Calculated properties

## TlTb5Te4 [I4/m]
r²SCAN+rVV10 results
modulus of elasticity in shear: 36 GPa
Young's modulus: 92 GPa

## Ba16Zn8OsW7O48 [Fm-3m]
r2SCAN results
remark: the magnetic order is undecided
maximum on-site magnetic moment: 0.84 μB
μ0M: 0.02 T
magnetic energy difference ΔE = E_other − EFM (lowest-energy other order): 0.0 meV per magnetic atom

## CaNiN [P42/mmc], (001) surface
RPBE results
RPBE-calculated oxygen adsorption energy ΔE_O*: 0.59 eV
energy of adsorption of CO (GGA-RPBE): -1.07 eV
RPBE adsorption energy difference ΔE_O − ΔE_CO: 1.66 eV

## Re1 Sb2 Sc6 [P-62m, #189]
r²SCAN+rVV10 results
formation energy from the elements: -0.68 eV atom⁻¹

## Ba3SrTi4O12 [I4mm], (310) surface
band alignment (HSE06, as a correction to r²SCAN+rVV10) results
HSE06 carrier barrier min(ΔEc, ΔEv) from Si: 1.03 eV
hole barrier height from Si (HSE06, most stable facet): 1.03 eV
HSE06 electron injection barrier from silicon at the most stable face: 1.16 eV

## ZrP2O6F2 [P-3m1], (0001) surface
r2SCAN results
specific surface energy: 0.04 J/m^2

## BaGa(BO3)F2 [P63/m]
HSE06 results
theoretical Eg: 7.21 eV

## Ag8 Al7 Ga1 O32 Zn16 [I-42m, #121]
r²SCANh results
theoretical energy gap including spin-orbit interaction: 1.56 eV
crystallographic density Dx: 5.75 g cm⁻³
E_hull (compound itself excluded from the hull): 86 meV/atom

## olivine-type Cd2GeO4 [Pnma]
HSEsol results
theoretical Eg^dir: 2.80 eV
theoretical energy gap including spin-orbit interaction: 2.79 eV
crystallographic density Dx: 6.41 g cm⁻³
experiment: band gap 3.15 eV (powder, photoelectrolysis spectra), density 6.4 g/cm³ (olivine, direct density measurement)

## Ag3 Cu1 Ir4 O32 S8 [C2/m, #12], gap: HSE06, wavelength: 589, thickness: 500
r²SCAN with spin-orbit coupling, by independent particles and with the shift to HSE06's gap, where absorption reaches 1 per μm results
optical absorption edge (taken at α = 1 μm⁻¹, SOC included): 2.71 eV

## ilmenite-type zinc tin trioxide [R-3, #148]
r²SCAN+rVV10 results
formation energy from the elements: -1.79 eV atom⁻¹

## T2-MgAl2C2 [P-3m1], B on C's site
the study of a defect (r²SCAN+rVV10, against HSE06's band edges) results
formation energy of the defect with the Fermi level at mid-gap, under growth conditions that favour it: 1.11 eV

## Al1 Na3 P2 [Ibam, #72]
the study of doping limits (r²SCAN, against HSE06's band edges) results
n-type doping limit (E_CBM − EF): -0.06 eV
p-type doping limit above the VBM: 0.30 eV

## Ni4 O9 Ta2 [P-3c1, #165]
r2SCAN results
formation energy from the elements: -2.06 eV atom⁻¹

## Bi7 Fe1 Ga16 S32 [I4, #79]
r2SCAN results
V/N: 24.5 A^3/atom

## La2 O1 Sb1 [P4/nmm, #129], element: H
r2SCAN results
average binding energy per H atom in the voids: 0.31 eV
relative volume change on filling with hydrogen: -0.9 %
hydrogen atoms accommodated per host formula unit: 0.5
decomposition energy after filling with hydrogen (negative if stable): 100 meV/atom

## Zn3WN4 [Pmn21]
a fit to the RPA's screening (on r²SCAN's bands) results
screening parameter: 1.40 Å⁻¹

## cubic perovskite SrNbO3 [Pm-3m]
r2SCAN results
V/N: 13.2 A^3/atom
experiment: SrNbO3 (Pnma): volume 13.07 Å³/atom (diffraction)

## YSBr [Pmmn]
r²SCAN+rVV10 results
magnetization M: 0.00 μB/atom

## MnP-type nickel monosilicide [Pnma, #62], B in an interstitial position
r2SCAN results
remark: with the framework broken
E_bind (single B interstitial): -2.14 eV

## Bi2 Ge1 O5 [Cmc2_1, #36]
r2SCAN results
modulus of elasticity in shear: 44.8 GPa
Young's modulus: 110 GPa

## La3 Sb5 Zr1 [P6_3/mcm, #193]
r²SCAN+rVV10 results
V/N: 28.5 A^3/atom

## Ag1 S1 Y3 [Pnma, #62]
r2SCAN results
theoretical Eg: 0.00 eV

## SO2 [Aea2], (100) surface
RPBE results
RPBE-calculated hydrogen adsorption energy ΔE_H*: 0.23 eV

## WRh2 [Pnma]
r2SCAN results
modulus of elasticity in shear: 150 GPa
Young's modulus: 387 GPa

## Mn3 Si1 Ti2 [P6_3/mmc, #194]
r2SCAN results
bulk elastic modulus: 107 GPa

## Ni20Ga3B6 [Fm-3m]
r2SCAN results
formation energy from the elements: -0.32 eV atom⁻¹

## Sr7Al12ReO24Se2 [R3m]
r2SCAN results
remark: the magnetic order is undecided
magnetization M: 0.11 μB/atom

## Ca7 O24 Pb1 Ti8 [I-4m2, #119]
HSE06 results
theoretical Eg: 3.47 eV

## Ge1 O6 Si2 [C2/c, #15]
TASK results
excess of the minimum direct energy gap over Eg (DFT, TASK functional): 0.21 eV

## (041) B33 ZrAl surface
r2SCAN results
work function: 4.25 eV

## In1 Y2 [P6_3/mmc, #194]
r2SCAN results
formation energy from the elements: -0.50 eV atom⁻¹